{"compound": "PbZrO3", "space_group": "Pbam", "system": "+3% biaxial strain in the (001) plane", "method": "PET-OMat-S (machine-learned potential)", "V/N [Å³ per atom]": 15, "experimental value": "unstrained PbZrO3 (Pbam): volume = 14.27 Å³/atom (100 K, diffraction)"}
{"compound": "ordered Sc₃Hf₀.₅Zr₀.₅", "space_group": "Pmm2, No. 25", "method": "MACE-MPA-0 (machine-learned potential)", "V/N [Å³ per atom]": 23}